[DFT-PBEsol] Na6CTe (Pmmm): atomic volume = 31.4 Å³ per atom
[PET-OMAD-S (machine-learned potential)] Ta2TiVC4 (P2/m), +2% biaxial strain in the (010) plane: atomic volume = 10.4 Å³ per atom
[PBE+D3(BJ)] Al₄TeSeS₂ (No. 156), +1% isotropic strain within the (0001) plane: atomic volume = 24.6 Å³ per atom
[PET-OMat-S (machine-learned potential)] AgAu₂Sn (No. 25): atomic volume = 19.6 Å³ per atom
[MACE-MPA-0 (machine-learned potential)] ScInO3 (R-3): atomic volume = 13.5 Å³ per atom
[PET-OMat-S (machine-learned potential)] PbSnSe2 (R-3m), +2.4% uniaxial strain along [11-20]: atomic volume = 29.1 Å³ per atom
[PET-OMat-S (machine-learned potential)] cobalt aluminide (CoAl) (No. 198), +3.6% isotropic strain within the (111) plane: atomic volume = 12.6 Å³ per atom
[WC] ScInAlN₃ (No. 156): atomic volume = 10.7 Å³ per atom
[rev-vdW-DF2] 1T-TiSe2 (P-3m1), at 3 GPa: atomic volume = 20.1 Å³ per atom [lab value: TiSe2 (P-3m1) at ambient pressure: volume 21.60 Å³/atom (diffraction)]
[Tersoff (force field)] SiGe (No. 6), +0.8% [010] uniaxial strain: atomic volume = 21.4 Å³ per atom
[PET-OMat-S (machine-learned potential)] Fe2In (Cmmm) (remark: not the ground state): atomic volume = 14.9 Å³ per atom
[DFT-PBEsol] breithauptite (NiSb) (P63/mmc): atomic volume = 16.8 Å³ per atom [lab value: volume 17.22 Å³/atom (diffraction)]
[MACE-MPA-0 (machine-learned potential)] HfTi₆C₂N₅ (No. 160), -3.6% isotropic strain within the (0001) plane: atomic volume = 9.6 Å³ per atom
[DFT-PBE] La4MgOS6 (P63mc), +2% uniaxial strain along [0001]: atomic volume = 22.7 Å³ per atom
[PET-OMat-S (machine-learned potential)] ZrSi₇C₈ (No. 156): atomic volume = 11.2 Å³ per atom
[DFT-PBEsol] Cd₂SbBr (No. 156): atomic volume = 34.1 Å³ per atom
[PET-MAD-S 1.6+D3(BJ) (machine-learned potential)] Ru₄GeSi₃ (No. 146): atomic volume = 13.2 Å³ per atom
[MACE-MPA-0 (machine-learned potential)] PbGeTi₂O₆ (No. 107): atomic volume = 14.3 Å³ per atom
[DFT-PBE] Ru4Pt (P-3m1): atomic volume = 14.2 Å³ per atom
[MACE-MPA-0 (machine-learned potential)] Hf₃TiN₄ (No. 65), -2% isotropic strain within the (100) plane: atomic volume = 11.0 Å³ per atom
[MACE-MPA-0 (machine-learned potential)] Ga₂InBN₄ (No. 8): atomic volume = 11.0 Å³ per atom
[DFT-PBE] SrAl2Si2 (P-3m1), at 1.5 GPa: atomic volume = 22.3 Å³ per atom
[PBE+D3(BJ)] gold(I) iodide (AuI) (No. 138), +4.5% isotropic strain within the (001) plane: atomic volume = 32.6 Å³ per atom [lab value: unstrained AuI (P42/ncm): volume 32.48 Å³/atom (diffraction)]
[SevenNet-0+D3(BJ) (machine-learned potential)] TaNbO₅ (No. 25) (remark: doubtful): atomic volume = 12.7 Å³ per atom